Ti8CN3 [C222], +2% biaxial strain in the (001) plane
functional: PBEsol
a-axis length: 5.959 Å
unit-cell parameter b: 8.972 Å
unit cell dimension c: 5.756 Å
density: 4.715 g/cc
mean nearest-neighbour (NN) spacing: 2.064 Å
min. C–1NN distance: 2.078 Å

Au3PS4 [Pmn21]
functional: LAK
calculated bandgap: 1.5 eV

LiInO [P4/mmm]
functional: MACE-MPA-0 (machine-learned potential)
C44: 28.69 GPa

La2YAl3O9 [P-3m1], +1.6% uniaxial strain along [11-20]
functional: AM05
calculated bandgap: 3.0 eV

Tl [P63/mmc]
functional: revPBE
volume: 34 Å^3/atom
experiment: volume = 28.04 Å³/atom (5 K, diffraction)

ordered In0.5Ga0.5N [P3m1]
functional: r2SCAN
hole conductivity effective mass (directional harmonic mean): 0.241 m₀

ordered Zn0.25Cd0.25Hg0.5S0.5Te0.5 [P3m1], -1% biaxial strain parallel to (0001)
functional: LDA
lattice strain Δd/d0 of the (0001) planes: 0.776 %

ordered MoS1.5Se0.5 [P21/m], under uniaxial strain of +1% in the [010] direction
functional: PBE0@PBE
calculated minimum vertical band gap: 2.490 eV

Al2S3 (aluminum sulfide) [Cc]
functional: r2SCAN
lowest zone-centre optic mode frequency (negative when imaginary): 87.64 cm^-1

ZnMgAsI [P3m1]
functional: PET-MAD-S 1.6+D3(BJ) (machine-learned potential)
Hill shear modulus: 12.50 GPa
Young's modulus (Voigt–Reuss–Hill average): 32.85 GPa
C11: 77.43 GPa
C12: 31.11 GPa
C13: 7.60 GPa
C33: 40.61 GPa

InMn3C [Pm-3m], lattice parameters set to Ti3InC values
functional: PBE
magnetization M: 2.0 μB/atom

FeCo5Pd2 [P3m1]
functional: r2SCAN
magnetization M: 1.5 μB/atom

Ni2PtCoSi4 [Pm], (001) plane strained biaxially by +2%, remaining dimensions unchanged
functional: r2SCAN
mean nearest-neighbour (NN) spacing: 2.306 Å
min. Si–1NN distance: 2.244 Å
first-shell Si bond distance (max.): 2.661 Å

Zn2SbBr [P3m1], +3% uniaxial strain along [1-100]
functional: PBE+D3(BJ)
a-axis length: 4.474 Å
unit cell dimension c: 6.894 Å
density: 4.750 g/cc
mean nearest-neighbour (NN) spacing: 2.572 Å
min. Br–1NN distance: 2.640 Å
first-shell Br bond distance (max.): 3.156 Å

Sb2SeTe2, 2D sheet, isotropic in-plane strain of +1.5%
functional: LAK
remark: doubtful
conduction band minimum below the vacuum level: 4.1 eV

pyrochlore Nb2Hg2O7, +1% biaxial strain parallel to (001)
functional: HSE06+D3(BJ)-ATM
calculated minimum vertical band gap: 2.580 eV